First-principles data

Calculations on a V_Ag⁰ center (site 3 of 3) in PtAg₅ in P4/mmm, No. 123 (calculated in a cell of 24 atoms) with LDA yield a density of states within about 0.4 eV of the Fermi level of 0.415 states/eV per atom.

With HSE06, we obtain for the (010) facet of MgZn₄O₅ in Immm, No. 71 (d_slab = 8.5 Å) a surface energy of 0.74 J/m2.

Calculations on a Pt_Pb center in pyrite-type PbO₂ (on 1 of 8 sublattice sites) with r2SCAN yield a substitution energy of 1.16 eV.

Calculations on BaAu3Ge in P4/nmm with r2SCAN yield a density of 11.35 g/cm³, a mean distance to the nearest neighbour of 2.733 Å and a mean distance from Ge to its 5 nearest neighbours of 2.585 Å.

With sX-LDA, we obtain for an atomically thin sheet of LiScI₄ in C2/m, No. 12 (layer count 2) a computed smallest direct gap of 2.352 eV.

With r2SCAN, we obtain for CaLa₄Te₅ in I4/mmm, No. 139 a density of states within about 0.2 eV of the Fermi level of 0.586 states/eV per atom.

Calculations on a V_Nb⁰ center in TaNbW₂ in Pmmm, No. 47 (32-atom simulation cell, with respect to the elemental phases) with r2SCAN yield a defect formation energy of 3.79 eV.

With r2SCAN, we obtain for a V_In⁰ center (site 2 of 2) in Au₁₂CuIn₃ in Amm2, No. 38 (calculated in a cell of 32 atoms) a density of states within about 0.4 eV of the Fermi level of 0.303 states/eV per atom.

With SCAN+rVV10, we obtain for Ag substituting for Ti in tetragonal PbTiO3 in P4mm (1 in 8) (remark: doubtful: the moment doesn't fit the electron count, so bands are partly filled on this k-mesh) a net spin moment of the cell of 0.852 μB and a largest spin moment on one atom of 0.373 μB.

Calculations on wurtzite CdTe in P6₃mc, No. 186 with HSE06 yield a computed widest gap near the Fermi level of 1.619 eV and a computed gap between filled and empty levels of 1.619 eV. Experimentally, CdTe (wurtzite, P63mc) has a band gap of 1.53 eV (nanostructure, micro-photoluminescence).

With HSE06, we obtain for the (10-11) surface of Ag6Cu in R-3 (14.2 Å film) (remark: doubtful: it includes the strain energy of another functional's geometry) a surface energy of 0.97 J/m2.

Calculations on Mn₂Pd₃Au₆ in C2/m, No. 12 with optPBE-vdW yield a net moment of 0.77 μB/atom.

Calculations on a V_Sn⁰ center (13-fold site) in AgSn₅ in Fmmm, No. 69 (silver-rich, 24 atoms/cell) with HSE06 (remark: doubtful: it includes the strain energy of another functional's geometry) yield a defect formation energy of 0.43 eV.

With PBEsol+D3, we obtain for a Sb_In⁰ center (next to 1 As, 2 P and 1 Sb) in In₈P₆AsSb in Amm2, No. 38 (32-atom simulation cell, with respect to the elemental phases) (remark: doubtful: it includes the strain energy of another functional's geometry) a defect formation energy of 1.76 eV.

With r2SCAN, we obtain for a neutral Ga vacancy in TlSe-type InGaSe2 in I4/mcm (32-atom cell, from the pure elements) a defect formation energy of 3.33 eV.

Calculations on a Mn_Fe center (site 2 of 2) in Fe₂TlSnO₆ in R3, No. 146 (on 1 of 8 sublattice sites) with r2SCAN yield a largest spin moment on one atom of 4.181 μB.

Calculations on the (10-10) surface of Zr6Al2P in P-62m (6.5 Å film) with MS-B86bl (remark: doubtful: it includes the strain energy of another functional's geometry) yield a surface energy of 1.91 J/m2.

With HISS, we obtain for the (100) facet of Ca₃Pd₂ in P4/mbm, No. 127 (d_slab = 15.4 Å) a computed band gap of 0.00 eV.

Calculations on a Ge_Sn center in Cu3Au-type Pt₃Sn (on 1 of 8 sublattice sites) with r2SCAN yield a density of states within about 0.4 eV of the Fermi level of 0.329 states/eV per atom.

Calculations on Nb₃MoAl₂C₂ in P3m1, No. 156 with N12 (remark: doubtful: it includes the strain energy of another functional's geometry) yield an energy of formation of -0.53 eV/atom.

With TM, we obtain for the (010) facet of Ca₆PdAu₅ in Cmmm, No. 65 (d_slab = 7.5 Å) (remark: doubtful: it includes the strain energy of another functional's geometry) a surface energy of 0.81 J/m2.

Calculations on the (101) facet of Y₅Zn in P4/mmm, No. 123 (d_slab = 10.2 Å) with WC (remark: doubtful: it includes the strain energy of another functional's geometry) yield a surface energy of 1.24 J/m2.

Calculations on Ba₃MnN₃ in P6₃/m, No. 176 with BLYP yield a net moment of 0.15 μB/atom.

Calculations on a V_Al⁰ center (site 4 of 8) in IrRh₂Al₈ in P1, No. 1 (calculated in a cell of 33 atoms) with HSE06 yield a density of states within about 0.4 eV of the Fermi level of 0.273 states/eV per atom.

Calculations on the (100) surface of NbRhNi in Amm2 (13.5 Å film) with r2SCAN yield a mean distance to the nearest neighbour of 2.576 Å, a distance between the film's outermost nuclei of 11.62 Å and a shortest distance between two atoms of 2.521 Å.

With AM05, we obtain for CaMo₂O₄ in Cmcm, No. 63 a density of states within about 0.4 eV of the Fermi level of 0.299 states/eV per atom.

With LDA, we obtain for Si6C5Ge in P-4m2 a density of states within about 0.4 eV of the Fermi level of 0.127 states/eV per atom.

Calculations on the (100) facet of VPd₂ in Immm, No. 71 (d_slab = 4.0 Å) with PBEsol+SOC yield a density of states within about 0.2 eV of the Fermi level of 1.241 states/eV per atom, a largest spin moment on one atom of 1.309 μB and a largest orbital moment on one atom, in size of 0.045 μB.

With LDA, we obtain for the (10-10) surface of SrMgAl4 in P6/mmm (16.1 Å film) a density of states within about 0.2 eV of the Fermi level of 0.636 states/eV per atom.

Calculations on the (112̄0) facet of AgMnSe₂ in P3̄m1, No. 164 (d_slab = 7.5 Å) with PBEsol+DMFT yield a largest lasting moment of a d shell in the paramagnet of 4.051 μB and a largest instantaneous moment of a d shell of 4.156 μB.

With AM05, we obtain for an O_C center in YRhBC in P4/nmm, No. 129 (on 1 of 8 sublattice sites) a density of states within about 0.4 eV of the Fermi level of 0.359 states/eV per atom.

With MACE-MPA-0 (machine-learned potential), we obtain for Cu₂ZnGa₂S₅ in Cm, No. 8 an energy of formation of -0.62 eV/atom.